Simulation summary

When Hf3ZrS5Te3 (space group P3m1) is calculated with r2SCAN+D3(BJ), the calculated bandgap is 0.0 eV.
We ran HSE06 on SnCdS2 (space group C2/m, #12) (ε_biax = +2.4% in the (001) plane) and found that its calculated lowest direct band-gap energy E_dir is 1.049 eV.
When IrAgS2 (space group R-3m, #166) is calculated with PET-OMat-S (machine-learned potential), the volume per atom is 20 Å³ per atom.
We ran r²SCAN on ZnAgPd2 (space group Fm-3m, #225) (at 16 GPa) and found that its volume per atom is 14 Å³ per atom.
When Au3In2P5 (space group R3m, #160) is calculated with MACE-MPA-0 (machine-learned potential) (remark: without LO-TO splitting), the highest optical phonon frequency at Γ is 255 1/cm.
When Zn3Hg4Se2Te5 (space group R3m, #160) is calculated with PET-OMAD-S (machine-learned potential), the isotropic shear modulus μ (Hill approximation) is 15.18 GPa, the E_VRH is 40.98 GPa, the single-crystal elastic constant C11 is 67.18 GPa, the single-crystal elastic constant C12 is 32.98 GPa, the single-crystal elastic constant C13 is 32.35 GPa and the single-crystal elastic constant C33 is 81.73 GPa.
We ran r²SCAN on MgMoBr6 (space group R-3) and found that its electronic DOS in a window of about ±0.2 eV centered on the Fermi energy is 0.372 states/eV per atom, its spin polarization around the Fermi energy is 100 %, its isotropic shear modulus μ (Hill approximation) is 18.41 GPa, its E_VRH is 45.25 GPa, its single-crystal elastic constant C11 is 47.52 GPa and its single-crystal elastic constant C12 is 12.35 GPa.
We ran HISS+SOC on BiAuOTe (space group P4/nmm, #129) (cell parameters taken from AgBiOTe) and found that its calculated bandgap is 0.3 eV.
We ran r²SCAN on YInTe2 (space group R3m, #160) (remark: doubtful: the gap is so narrow that the bands may be inverted) and found that its harmonic average of the effective mass of holes over crystal directions is 0.192 m_e.
When Pd2ZrYSb2 (space group P-3m1, #164) is calculated with GGA-PBEsol, the electronic DOS in a window of about ±0.2 eV centered on the Fermi energy is 0.625 states/eV per atom, the isotropic shear modulus μ (Hill approximation) is 36.25 GPa, the E_VRH is 97.34 GPa, the single-crystal elastic constant C11 is 195.4 GPa, the single-crystal elastic constant C12 is 91.50 GPa and the single-crystal elastic constant C13 is 84.08 GPa.
When Ga3Al2CuO8 (space group R3m, #160) is calculated with GGA-PBEsol, the compression modulus is 187 GPa.
When TlY2CsSe4 (space group P-6m2, #187) is calculated with optB88-vdW, the E_form is -1.7 eV atom⁻¹.
When ordered Zn0.5Hg0.5Te (space group P3m1, #156) is calculated with SevenNet-l3i5 (machine-learned potential), the volume per atom is 33 Å³ per atom.
We ran PET-OMAD-S (machine-learned potential) on potassium azide (space group R-3m, #166) and found that its volume per atom is 20 Å³ per atom. In the lab, KN3 (I4/mcm) shows a volume of 16.62 Å³/atom (diffraction).
We ran LDA on RhNi2Mg3 (space group P4/mmm) and found that its electronic DOS in a window of about ±0.2 eV centered on the Fermi energy is 0.374 states/eV per atom.
When AlInZn3Se6 (space group R3, #146) is calculated with optB88-vdW, the harmonic average of the effective mass of holes over crystal directions is 0.564 m_e.
When TaMoW2 (space group Fm-3m) is calculated with SevenNet-0 (machine-learned potential), the volume per atom is 17 Å³ per atom.
We ran r²SCAN on zircon-type lutetium orthovanadate (space group I41/amd, #141) (under uniaxial strain of +1% in the [110] direction) and found that its softest optical mode frequency at q = 0 (negative if unstable) is 98.19 1/cm, its average high-frequency dielectric constant is 4.137 and its orientationally averaged refractive index in the long-wavelength limit is 2.034.
When WC-type niobium nitride (applied [11-20]–[0001] shear of +2.4%) is calculated with SOGGA, the softest optical mode frequency at q = 0 (negative if unstable) is 511.9 1/cm.
When alpha-NSe is calculated with rVV10 (remark: without LO-TO splitting), the highest optical phonon frequency at Γ is 747 1/cm.
When MgK2C2O6 (space group R-3m, #166) is calculated with GGA-PBEsol, the volume per atom is 12 Å³ per atom.
We ran LDA on V3TiC2 (space group P3m1, #156) (cell parameters taken from TiTa3C2) and found that its electronic DOS in a window of about ±0.2 eV centered on the Fermi energy is 1.151 states/eV per atom and its largest local magnetic moment (spin contribution) is 0.000 μ_B.
When PtNiSi (space group P3m1) is calculated with r²SCAN, the electron-phonon resistivity at 300 K is 11 micro-ohm cm. Experimentally, PtNiSi (P-62m) has a resistivity of 273 μΩ cm (polycrystal, 300 K, four-probe).
When Ca4MgO5 (space group I4/m, #87) is calculated with r²SCAN, the calculated lowest direct band-gap energy E_dir is 4.882 eV.
When Sr2H4SeS3 (space group Cm, #8) (under uniaxial strain of -3% in the [001] direction) is calculated with r2SCAN+D3(BJ), the lattice constant a is 14.34 Å, the lattice parameter b is 4.758 Å, the lattice parameter c is 7.847 Å, the D_calc is 2.653 g cm⁻³, the ⟨dNN⟩ is 1.694 Å and the minimum first-shell distance around S is 1.341 Å.
When ordered Al0.125In0.75Ga0.125N (space group P3m1, #156) (cell parameters taken from ScIn6GaN8) is calculated with HISS, the calculated bandgap is 1.7 eV.
When AlHg2AgTe4 (space group I-42m, #121) (at 3 GPa) is calculated with evGW0@r2SCAN, the calculated bandgap is 1.1 eV.
We ran optB88-vdW on Zr3Sc2N4 (space group P-3m1, #164) and found that its volume per atom is 13 Å³ per atom.
We ran r2SCAN+rVV10 on CoMoVTi (space group Imm2, #44) and found that its electronic DOS in a window of about ±0.4 eV centered on the Fermi energy is 0.718 states/eV per atom.
When VYN2 (space group P63/mmc, #194) is calculated with optB88-vdW, the E_form is -1.5 eV atom⁻¹.
When chalcopyrite silver aluminum telluride is calculated with AM05, the volume per atom is 30 Å³ per atom. Experiment gives it a volume of 29.31 Å³/atom (diffraction).
We ran N12 on WSc2C2 (space group C2/c, #15) and found that its calculated bandgap is 0.0 eV.